r2SCAN meta-GGA run on Ca2MgAu4Zn3 (P-4m2) finished: average volume per atom = 20.5 Å³/atom
r²SCAN+U+rVV10 run on K2LiMnCl5 (No. 36) finished: average volume per atom = 24.5 Å³/atom
r2SCAN meta-GGA run on π-ErBO3 finished: average volume per atom = 10.6 Å³/atom [observed: volume = 10.79 Å³/atom (293 K, diffraction)]
r2SCAN meta-GGA run on Pt3Ag2 (No. 164) finished: average volume per atom = 15.9 Å³/atom
r²SCAN+rVV10 run on KTlHfTe3 (No. 11) finished: average volume per atom = 33.5 Å³/atom
r²SCAN+rVV10 run on C10H12CoN6O6 (No. 15) finished: average volume per atom = 9.2 Å³/atom
r2SCAN meta-GGA run on AlB2-type BaGa2 (No. 191) finished: average volume per atom = 28.9 Å³/atom
r2SCAN meta-GGA run on YNi3Rh2 (No. 65) finished: average volume per atom = 14.6 Å³/atom
r2SCAN meta-GGA run on Ce2NbReN6 (No. 14) finished: average volume per atom = 12.2 Å³/atom
r2SCAN meta-GGA run on Sr14Al8Ge3 (No. 148) finished: average volume per atom = 33.2 Å³/atom [observed: volume = 33.15 Å³/atom (diffraction)]
r²SCAN+rVV10 run on Na2HgCdBr6 (No. 146) finished: average volume per atom = 28.5 Å³/atom
r2SCAN meta-GGA run on SrCaGeS4 (No. 11) finished: average volume per atom = 24.3 Å³/atom
r2SCAN meta-GGA run on Zr6SnSb2 (P-62m) finished: average volume per atom = 22.9 Å³/atom
r2SCAN meta-GGA run on YIn3S6 (No. 11) finished: average volume per atom = 21.8 Å³/atom
r2SCAN meta-GGA run on Ba3InAlSn2 (No. 44) finished: average volume per atom = 37.2 Å³/atom
r2SCAN meta-GGA run on C14 CrBe2 finished: average volume per atom = 9.5 Å³/atom
r²SCAN+U run on Co3Nb(PO4)4 (No. 6) finished: average volume per atom = 11.9 Å³/atom
r2SCAN meta-GGA run on Cu2O3 (Ia-3) finished: average volume per atom = 9.8 Å³/atom
r2SCAN meta-GGA run on Mg(HSeO3)2 (No. 14) finished: average volume per atom = 12.1 Å³/atom
r²SCAN+rVV10 run on K2Pa2PuSe6 (No. 12) finished: average volume per atom = 32.4 Å³/atom
r2SCAN meta-GGA run on Cu2ZrTeSe2 (No. 12) finished: average volume per atom = 22.5 Å³/atom
r²SCAN+rVV10 run on Tl2TbBiSe4 (No. 10) finished: average volume per atom = 29.1 Å³/atom
r2SCAN meta-GGA run on Pd2Pt3Zn4 (P-3m1) finished: average volume per atom = 14.2 Å³/atom
r2SCAN meta-GGA run on NiIr4Ga5 (P4/mmm) finished: average volume per atom = 13.5 Å³/atom